Calculated properties

Formula & Symmetry & System & measured & Theory & Remark & Highest zone-center phonon [cm⁻¹] \\
\hline
ZnSnBi2 & R3m & - & - & r²SCAN & without LO-TO splitting & 179 \\
LaAu4Zn & F-43m & - & - & PET-OMAD-S (machine-learned potential) & without LO-TO splitting & 209 \\
BaPdGe3 & I4mm & - & - & r²SCAN & without LO-TO splitting & 202 \\
PbSiN2 & I-42d & on the lattice of CaSiN2 & - & GGA-PBEsol & without LO-TO splitting & 1057 \\
V5Pt & Cmmm & in the unit cell of Ta5Pt & - & r²SCAN & doubtful; without LO-TO splitting & 392 \\
Sb5AlN3P3 & P3m1 & on the lattice of In5AlN3P3 & - & GGA-PBEsol & without LO-TO splitting & 660 \\
Mg2SiO4 (dimagnesium silicate) & Cmc2_1 & (001)-plane biaxial strain: +1.2% & unstrained Mg2SiO4 (Fd-3m): highest zone-centre phonon 834 cm⁻¹ (Raman) & r²SCAN & without LO-TO splitting & 899 \\
Be3As2 (beryllium arsenide) & P6_3/mmc & - & - & r²SCAN & without LO-TO splitting & 649 \\
Cu2ZnGeSe4 & I-4 & - & - & GGA-PBEsol & without LO-TO splitting & 252 \\
La3YS6 & P3m1 & (11-20)-plane biaxial strain: -1% & - & r²SCAN & without LO-TO splitting & 295 \\
TaNi2Sn & Fm-3m & - & - & LDA & without LO-TO splitting & 189 \\
matlockite-type SrFI & - & - & - & GGA-PBEsol & without LO-TO splitting & 289 \\